revTPSS predicts that the (110) facet of TiSnS4 in #74 (thickness t = 7.5 Å) has a calculated band gap of 0.71 eV.
DFT (PBE) predicts that the (010) surface of GaAlN2 in Pmc21 (11.0 Å film) has a calculated band gap of 2.14 eV.
DFT (r2SCAN) gives TiTaSi4 in F222 a calculated band gap of 0.00 eV.
DFT (r2SCAN) predicts that the (001) facet of ZrVP in #62 (thickness t = 15.6 Å) has a calculated band gap of 0.00 eV.
r2SCAN+D3(BJ) predicts that LuInO3 in #148 has a calculated band gap of 3.28 eV.
DFT (r2SCAN) predicts that Al2AsBi in R3m has a calculated band gap of 0.25 eV.
HSE06@PBE gives ordered ZnSe0.5Te0.5 in #156 a calculated band gap of 1.36 eV. In experiments on ZnSe0.5Te0.5 (alloy, F-43m), the band gap is 2.12 eV.
HSE06+D3(BJ) predicts that B1 LiCl has a calculated band gap of 8.00 eV. In experiments on LiCl (Fm-3m), the band gap is 9.5 eV (rock-salt, approximate).
DFT (LDA) predicts that Zn2SSe in R3m has a calculated band gap of 1.30 eV.
DFT (PBEsol) gives TiRuO3 in #161 a calculated band gap of 0.35 eV.
DFT (PBE) gives the (110) facet of NaCl-type SrTe (thickness t = 9.4 Å) a calculated band gap of 1.69 eV. When bulk SrTe (Fm-3m) is measured, the smallest direct gap is 3.6 eV (optical spectroscopy).
DFT (LDA) predicts that the (110) surface of CdPdO2 in Pmna (7.0 Å film) has a calculated band gap of 0.34 eV.